GdPd3 in Pm-3m | r²SCANh | mean atomic volume 17.4 Å³ per atom; vs experimental value: volume = 16.98 Å³/atom (diffraction)
NdIr2 in Fd-3m | LAK | mean atomic volume 19.3 Å³ per atom; vs experimental value: volume = 18.33 Å³/atom (diffraction)